First-principles data

crystal, space group, system, method, result, experiment
Cs2NaInBr4, P2/m, -, SevenNet-l3i5 (machine-learned potential), lowest optical phonon at the zone centre (negative if imaginary) 19.66 cm⁻¹, -
CrB-type YGe, -, (001) in-plane biaxial strain of +1.6%, r²SCAN, lowest optical phonon at the zone centre (negative if imaginary) 103.6 cm⁻¹, -
MgSc2Zn, No. 225, -, BLYP, lowest optical phonon at the zone centre (negative if imaginary) 113.5 cm⁻¹, -
Ga4SiO8, No. 12, (001) in-plane biaxial strain of +4.5%, GGA-PBEsol, lowest optical phonon at the zone centre (negative if imaginary) 64.48 cm⁻¹; mean electronic relative permittivity 3.965; long-wavelength refractive index (mean over directions) 1.991, -
α-HfNBr, -, -, rev-vdW-DF2, lowest optical phonon at the zone centre (negative if imaginary) 56.33 cm⁻¹; mean lattice thermal conductivity at 300 K 9.778 W/(m K); mean lattice thermal conductivity at 300 K with a single isotope of each element 9.890 W/(m K), -
AlB2-type ScB2, -, (0001) in-plane biaxial strain of -1.6%, LDA, lowest optical phonon at the zone centre (negative if imaginary) 439.1 cm⁻¹, -
orthorhombic LaScO3, No. 62, "+1.6% (001) biaxial strain, out-of-plane dimension fixed", GGA-PBEsol, lowest optical phonon at the zone centre (negative if imaginary) 86.76 cm⁻¹; mean electronic relative permittivity 5.054; long-wavelength refractive index (mean over directions) 2.248, "LaScO3 (Pnma): refractive index 2.11 (film, ellipsometry at 400 nm)"
CdCN2, No. 166, (11-20) in-plane biaxial strain of +3%, GGA-PBEsol, lowest optical phonon at the zone centre (negative if imaginary) 134.5 cm⁻¹, -
Pb3ZnSeTe3, Pm, -, GGA-PBEsol, lowest optical phonon at the zone centre (negative if imaginary) 26.69 cm⁻¹, -
Cu2CdSiS2Te2, No. 5, -, r²SCAN, lowest optical phonon at the zone centre (negative if imaginary) 53.11 cm⁻¹, -
Sn2WS5Se, P3m1, -, rVV10, lowest optical phonon at the zone centre (negative if imaginary) 22.20 cm⁻¹, -
1T-PdSe2, -, external pressure of 15 GPa, HSE12s, lowest optical phonon at the zone centre (negative if imaginary) 110.8 cm⁻¹, -
TaHfMoS6, No. 156, lattice parameters set to TaTiMoS6 values, rVV10, lowest optical phonon at the zone centre (negative if imaginary) 19.06 cm⁻¹, -
Mg2CdZn2O5, Imm2, -, GGA-PBEsol, lowest optical phonon at the zone centre (negative if imaginary) 63.19 cm⁻¹, -
Hf2AlN, Immm, -, HSE06, lowest optical phonon at the zone centre (negative if imaginary) 119.3 cm⁻¹, -
Cd4ZnTe5, No. 44, -, r²SCAN, lowest optical phonon at the zone centre (negative if imaginary) 30.53 cm⁻¹; mean lattice thermal conductivity at 300 K 4.318 W/(m K); mean lattice thermal conductivity at 300 K with a single isotope of each element 4.375 W/(m K), -
Sc4Zr2Cr2ON, No. 139, -, GGA-PBEsol, lowest optical phonon at the zone centre (negative if imaginary) -72.78 cm⁻¹, -
VRhZn, No. 129, (001) in-plane biaxial strain of -3%, PET-OMAD-S (machine-learned potential), lowest optical phonon at the zone centre (negative if imaginary) 96.51 cm⁻¹, -
LiZrSe2, P-3m1, -, LDA, lowest optical phonon at the zone centre (negative if imaginary) 149.8 cm⁻¹, -
ScRh2In, Fm-3m, -, HSE06, lowest optical phonon at the zone centre (negative if imaginary) 170.9 cm⁻¹, -
YScCu, I4mm, -, HSE06, lowest optical phonon at the zone centre (negative if imaginary) 113.9 cm⁻¹, -
NbTaAl6, No. 12, -, GGA-PBEsol, lowest optical phonon at the zone centre (negative if imaginary) 145.9 cm⁻¹, -
Y2CrN, No. 166, "+3% (0001) biaxial strain, out-of-plane dimension fixed", GGA-PBEsol, lowest optical phonon at the zone centre (negative if imaginary) 98.68 cm⁻¹, -
GaScIn2N4, No. 8, (100) in-plane biaxial strain of +1%, GGA-PBEsol, lowest optical phonon at the zone centre (negative if imaginary) 84.65 cm⁻¹, -